Calculated properties

At the rev-vdW-DF2 level, trigonal Pt1 S1 Se1 [P3m1] (uniaxially strained by -1% along [11-20]) shows a near-Fermi-level density of states (DOS, window half-width ≈ 0.4 eV) of 0.257 states/eV per atom, an energy difference ΔE with respect to the unstrained lattice of 0.733 meV per atom and a stress along the uniaxial loading direction (positive for tension) of -1.277 GPa.

According to LDA, RuP [Pnma] (at 12 GPa) has a computed Eg of 0.00 eV.

At the PET-OMAD-S+D3(BJ) (machine-learned potential) level, monoclinic Au1 Cu1 Na2 Se2 [C2/m] shows a formation energy of -0.44 eV per atom.

According to PBEsol, L10 CoPt [P4/mmm] (-2.25% biaxial strain in the (001) plane, other dimensions held) has a near-Fermi-level density of states (DOS, window half-width ≈ 0.2 eV) of 0.999 states/eV per atom, a ⟨vF⟩ of 4.174 10⁵ m/s, a spin polarization near the Fermi level of -57.09 %, a maximum local spin moment of 1.785 μ_B and a ⟨σ∥⟩ (tension positive) of -15.67 GPa. Measurements on CoPt (P4/mmm) find an ordered moment of 1.7 μB (for Co, on a powder).